First-principles data

With r2SCAN+D3(BJ), we obtain for SnSHCl (#160) a V/N of 17.7 A^3/atom.

With DFT-r2SCAN, we obtain for V$_9$Cu (#65) a V/N of 13.1 A^3/atom.

With DFT-r2SCAN, we obtain for AgAl$_7$ (#225) a V/N of 16.1 A^3/atom.

With DFT-PBEsol, we obtain for Nb$_5$P (#65) a V/N of 16.4 A^3/atom.

Calculations on Nb$_2$WCo$_5$ (#44) with DFT-r2SCAN yield a V/N of 12.6 A^3/atom.

With DFT-PBEsol, we obtain for rock-salt InAs (Fm-3m) (at 4 GPa) a V/N of 21.5 A^3/atom. As measured, InAs (F-43m) at ambient pressure has a volume of 27.79 Å³/atom (diffraction).

With MACE-MPA-0 (machine-learned potential), we obtain for Lu$_2$AlNbO$_7$ (#8) (under biaxial strain of +0.8% in the (001) plane) a V/N of 14.5 A^3/atom.

With SOGGA11, we obtain for YC (P-6m2) a V/N of 16.7 A^3/atom.

Calculations on Nb$_2$Pb (#139) with DFT-PBEsol yield a V/N of 19.4 A^3/atom.

Calculations on Al$_4$PAsSb$_2$ (#8) with DFT-HSE06 yield a V/N of 25.2 A^3/atom.

With DFT-PBEsol, we obtain for SnPbMg$_2$Se$_2$Te$_2$ (#156) (under biaxial strain of -3% in the (0001) plane) a V/N of 29.5 A^3/atom.

With DFT (LDA), we obtain for CrCu$_2$Pd (#225) (remark: not the ground state) a V/N of 12.5 A^3/atom.

Calculations on Cr$_2$B$_3$ (#63) (under uniaxial strain of +1% in the [010] direction) with BEEF-vdW yield a V/N of 7.9 A^3/atom. In the lab, unstrained Cr2B3 (Cmcm) shows a volume of 8.10 Å³/atom (diffraction).

With DFT-r2SCAN, we obtain for HfCuIn (#189) a V/N of 18.0 A^3/atom.

Calculations on Sc$_2$RuNi (#123) with DFT (LDA) yield a V/N of 15.1 A^3/atom.

Calculations on SrGaSiH (#156) (under biaxial strain of -2.4% in the (10$\bar{1}$0) plane) with SOGGA yield a V/N of 17.1 A^3/atom. Measurements on unstrained SrGaSiH (P3m1) find a volume of 19.00 Å³/atom (diffraction).

Calculations on Nb3W3Ga2 (R32) (+1.5% biaxial strain in the (11-20) plane) with DFT-r2SCAN yield a V/N of 16.4 A^3/atom.

With DFT-PBEsol, we obtain for Sc2Ti2Ir3 (R-3m) (+1.5% uniaxial strain along [1-100]) a V/N of 17.2 A^3/atom.

With SevenNet-0 (machine-learned potential), we obtain for Cu$_6$Sn (#166) (under biaxial strain of +1.5% in the (10$\bar{1}$0) plane) a V/N of 13.5 A^3/atom.

Calculations on LiBGeS$_4$ (#82) (ordering with I$\bar{4}$ symmetry, 100% of pairs unlike) with PET-OMat-S+D3(BJ) (machine-learned potential) yield a V/N of 18.5 A^3/atom.

With DFT-PBEsol, we obtain for Fe$_5$Mn$_6$Ge (#71) (remark: doubtful) a V/N of 10.6 A^3/atom.

Calculations on Al$_3$B$_4$N$_7$ (#160) (under uniaxial strain of +0.5% in the [11$\bar{2}$0] direction) with PET-MAD-S 1.6 (machine-learned potential) yield a V/N of 7.8 A^3/atom.

With r2SCAN+SOC, we obtain for Hf$_6$Sn$_2$As (#189) a V/N of 20.9 A^3/atom.

With DFT-PBEsol, we obtain for BeMn$_3$Te$_4$ (#115) (under uniaxial strain of +0.75% in the [110] direction) a V/N of 27.5 A^3/atom.

With rev-vdW-DF2, we obtain for TeSO$_4$ (#15) (P = 4 GPa) a V/N of 15.2 A^3/atom.

Calculations on FeRhCu$_2$ (#123) with PET-OMat-S (machine-learned potential) yield a V/N of 12.6 A^3/atom.

Calculations on ordered In$_{0.25}$Ga$_{0.75}$Ni (#166) with MACE-MPA-0 (machine-learned potential) yield a V/N of 13.3 A^3/atom.

With PET-OMAD-S (machine-learned potential), we obtain for LuNi$_3$Si$_2$ (#191) (under biaxial strain of +1% in the (0001) plane) a V/N of 13.4 A^3/atom.

Calculations on Ta2Nb3 (I4/mmm) with DFT-HSE06 yield a V/N of 17.9 A^3/atom.

Calculations on Ti$_5$Ge (#189) with DFT-r2SCAN yield a V/N of 16.5 A^3/atom.

With DFT-r2SCAN, we obtain for Ag2AlGaTe4 (I-4) a V/N of 30.7 A^3/atom.

With DFT-HSE06, we obtain for double perovskite strontium aluminum niobate (under biaxial strain of -3% in the (001) plane) a V/N of 11.3 A^3/atom.